Crystal & Space group & System & experiment & Theory & Result \\
\hline
O'3-NaNiO2 & C2/m & - & a = 5.319, b = 2.845, c = 5.583 Å (Rietveld refinement of powder X-ray and neutron diffraction, on the paper's own axes), density 4.72 g/cm³ (monoclinic low-temperature form) & PBE & a 5.480 Å; lattice constant b 2.857 Å; c-axis lattice parameter 5.621 Å; calculated density 4.607 g/cm³; average distance from each atom to its closest neighbor 2.020 Å; angle between the a and c axes of the conventional cell 111.4 ° \\
Ni3Zn2Al & P4/mmm, tetragonal & -2.4% strain applied along the [110] axis & - & PBE & a 2.731 Å; c-axis lattice parameter 9.728 Å; calculated density 7.642 g/cm³; average distance from each atom to its closest neighbor 2.495 Å; smallest first-neighbour distance of aluminum 2.471 Å; maximum first-shell Al–neighbour separation r_max 2.731 Å \\
ordered W0.375Mo0.625N & Cm, monoclinic & +1.5% strain applied along the [001] axis & - & PBE & a 9.904 Å; lattice constant b 5.717 Å; c-axis lattice parameter 5.793 Å; calculated density 11.58 g/cm³; average distance from each atom to its closest neighbor 2.167 Å; smallest first-neighbour distance of molybdenum 2.149 Å \\
GaAlAsSb & P3m1, trigonal & - & - & PBE & a 4.229 Å; c-axis lattice parameter 20.73 Å; calculated density 4.553 g/cm³; average distance from each atom to its closest neighbor 2.556 Å; smallest first-neighbour distance of aluminum 2.492 Å; maximum first-shell Al–neighbour separation r_max 2.691 Å \\
GeBiGaTe4 & R3m, rhombohedral & ε_biax = -2% in the (0001) plane & - & rev-vdW-DF2 & a 4.142 Å; c-axis lattice parameter 41.16 Å; calculated density 7.020 g/cm³; average distance from each atom to its closest neighbor 2.920 Å; smallest first-neighbour distance of bismuth 3.040 Å; maximum first-shell Bi–neighbour separation r_max 3.266 Å \\
CuO & P42/mmc, tetragonal & - & CuO (C2/c): density 6.49 g/cm³ & PBE & a 2.958 Å; c-axis lattice parameter 5.179 Å; calculated density 5.830 g/cm³; average distance from each atom to its closest neighbor 1.966 Å \\
TaSiC2 & P63mc, hexagonal & - & - & PBEsol & a 3.190 Å; c-axis lattice parameter 11.05 Å; calculated density 7.948 g/cm³; average distance from each atom to its closest neighbor 1.956 Å \\
RbF & P63/mmc & - & RbF (NaCl structure, Fm-3m): density 3.8665 g/cm³ & PBE & a 4.807 Å; c-axis lattice parameter 5.700 Å; calculated density 3.042 g/cm³; average distance from each atom to its closest neighbor 2.775 Å \\
Si2CGe & R3m, rhombohedral & -0.75% strain applied along the [11-20] axis & - & PBE & a 3.432 Å; c-axis lattice parameter 17.99 Å; calculated density 3.830 g/cm³; average distance from each atom to its closest neighbor 2.041 Å; smallest first-neighbour distance of carbon 1.913 Å; maximum first-shell C–neighbour separation r_max 2.054 Å \\
ordered Ga0.5Al0.5Sb & R3m, rhombohedral & ε_biax = +1% in the (0001) plane & - & PBE & a 4.446 Å; c-axis lattice parameter 21.45 Å; calculated density 4.617 g/cm³; average distance from each atom to its closest neighbor 2.699 Å; smallest first-neighbour distance of gallium 2.697 Å; maximum first-shell Ga–neighbour separation r_max 2.713 Å \\
MnFe2Ni3 & P4/mmm & - & - & LDA & a 2.392 Å; c-axis lattice parameter 10.66 Å; calculated density 9.332 g/cm³; average distance from each atom to its closest neighbor 2.392 Å; smallest first-neighbour distance of iron 2.392 Å; maximum first-shell Fe–neighbour separation r_max 2.472 Å \\
Nb4AlC3 MAX phase & - & - & a = 3.12, c = 24.12 Å (MAX phase), density 6.97 g/cm³ (ceramic) & PBE & a 3.146 Å; c-axis lattice parameter 24.29 Å; calculated density 6.935 g/cm³; average distance from each atom to its closest neighbor 2.285 Å; smallest first-neighbour distance of carbon 2.165 Å; maximum first-shell C–neighbour separation r_max 2.256 Å \\
CdSnO2 & Pmm2 & - & - & PBE+D3(BJ) & a 5.633 Å; lattice constant b 5.691 Å; c-axis lattice parameter 8.251 Å; calculated density 6.607 g/cm³; average distance from each atom to its closest neighbor 2.209 Å \\
ordered Hf0.75Ti0.25C & Cmmm, orthorhombic & - & - & PBEsol & a 6.417 Å; lattice constant b 9.073 Å; c-axis lattice parameter 3.214 Å; calculated density 11.21 g/cm³; average distance from each atom to its closest neighbor 2.251 Å \\
Li2AuAgCd4 & R3m, rhombohedral & - & - & PBE & a 4.730 Å; c-axis lattice parameter 23.26 Å; calculated density 8.492 g/cm³; average distance from each atom to its closest neighbor 2.855 Å \\
Gd2Ru3Sn9 & Cmcm, orthorhombic & - & - & PBE+U & a 14.63 Å; lattice constant b 8.286 Å; c-axis lattice parameter 10.37 Å \\
BaNiS2 & P4/nmm, tetragonal & +1% strain applied along the [001] axis & unstrained BaNiS2 (P4/nmm): a = 4.43, c = 8.893 Å (diffraction); unstrained BaNiS2 (tetragonal, P4/nmm): density 4.94 g/cm³ (single crystal, directly measured density) & PBE & a 4.417 Å; c-axis lattice parameter 9.074 Å; calculated density 4.880 g/cm³; average distance from each atom to its closest neighbor 2.533 Å; smallest first-neighbour distance of nickel 2.325 Å; maximum first-shell Ni–neighbour separation r_max 2.339 Å \\
Rb2MnI6O18 & R-3, rhombohedral & - & - & PBE+U & a 11.61 Å; c-axis lattice parameter 11.70 Å \\
PdBi2MnO6 & C2/c, monoclinic & - & - & PBE+U & a 9.825 Å; lattice constant b 5.706 Å; c-axis lattice parameter 10.10 Å; angle between the a and c axes of the conventional cell 109.5 ° \\
Ti3W4 & Fmmm, orthorhombic & +0.8% strain applied along the [001] axis & - & PBE & a 3.158 Å; lattice constant b 4.544 Å; c-axis lattice parameter 32.06 Å; calculated density 12.69 g/cm³; average distance from each atom to its closest neighbor 2.743 Å; smallest first-neighbour distance of titanium 2.750 Å \\
ordered Sn0.25Si0.75O2 & Cmmm, orthorhombic & Cmmm-ordered & - & PBE & a 6.094 Å; lattice constant b 6.290 Å; c-axis lattice parameter 5.704 Å; calculated density 5.028 g/cm³; average distance from each atom to its closest neighbor 1.821 Å \\
K2LiVS4 & Fddd, orthorhombic & ε_biax = +1% in the (001) plane & - & PBEsol & a 5.821 Å; lattice constant b 12.72 Å; c-axis lattice parameter 21.81 Å; calculated density 2.175 g/cm³; average distance from each atom to its closest neighbor 2.453 Å; smallest first-neighbour distance of vanadium 2.149 Å \\
ordered Zr0.5Ti0.5Si & Pmmm, orthorhombic & - & - & r²SCAN & a 3.788 Å; lattice constant b 3.878 Å; c-axis lattice parameter 4.420 Å; calculated density 4.994 g/cm³; average distance from each atom to its closest neighbor 2.711 Å; smallest first-neighbour distance of titanium 2.711 Å \\
Ta4Mo2RuCo & R-3m, rhombohedral & ε_biax = +1% in the (0001) plane & - & PBEsol & a 4.492 Å; c-axis lattice parameter 21.57 Å; calculated density 14.22 g/cm³; average distance from each atom to its closest neighbor 2.675 Å; smallest first-neighbour distance of cobalt 2.672 Å; maximum first-shell Co–neighbour separation r_max 2.740 Å \\